Computed values

| crystal | symmetry | case | experiment | theory | remark | result |
|---|---|---|---|---|---|---|
| barium hydride chloride | - | (100) surface slab, about 9 Å thick | - | HSE06@PBE | - | electron affinity 0.95 eV |
| Ca-Mg-Bi compound CaMg2Bi2 | P-3m1, trigonal | (0001) surface, 15.2 Å film | - | PBE0@PBE | - | calculated smallest direct gap 1.806 eV |
| rocksalt titanium(III) nitride | Fm-3m, cubic | carbon substituting for nitrogen (C_N), 1 in 16 | - | r²SCAN | - | density of states within about 0.4 eV of the Fermi level 0.395 states/eV per atom |
| manganese nickel silicide MnNi2Si | - | (110) surface slab, about 8 Å thick, with Fe for the outermost Mn | - | vdW-DF-C09 | - | density of states within about 0.2 eV of the Fermi level 0.852 states/eV per atom; spin polarisation near the Fermi level -38.47 %; largest spin moment on one atom 3.118 μB |
| KFe2As2 | I4/mmm | (101) surface, 7.2 Å film | - | PBE | - | work function 3.92 eV |
| α-aluminium | - | - | volume 16.60 Å³/atom (diffraction) | MACE-MPA-0 (machine-learned potential) | - | volume 16.5 Å³/atom |
| La-Pd-Pt compound La9Pd4Pt2 | P1, triclinic | - | - | PBEsol | - | density of states within about 0.4 eV of the Fermi level 1.010 states/eV per atom; energy of mixing from La3Pt2 and La3Pd2 in the R-3 structure -2.004 meV/atom |
| magnesium zinc oxide MgZnO2 | P-4m2, tetragonal | silver substituting for magnesium (Ag_Mg), 1 in 8 | - | WC | - | net spin moment of the cell 1 μB; largest spin moment on one atom 0.308 μB |
| barium phosphide Ba3P | P-31m, trigonal | potassium substituting for barium (K_Ba), 1 in 18 | - | PBEsol | - | substitution energy 0.50 eV |
| Ba-Pb compound BaPb | Cmcm, orthorhombic | - | - | PBEsol | - | volume 40.3 Å³/atom |
| Cl2ILi3 | I4/mmm, tetragonal | (100) surface, 5.8 Å film | - | HSE06 | doubtful: the cell's symmetry or starting geometry may have kept it from a lower structure | ionization energy 5.35 eV |
| delta-AuSn | P6_3/mmc, hexagonal | - | - | LDA | - | density of states within about 0.2 eV of the Fermi level 0.314 states/eV per atom; mean Fermi velocity 11.69 10⁵ m/s |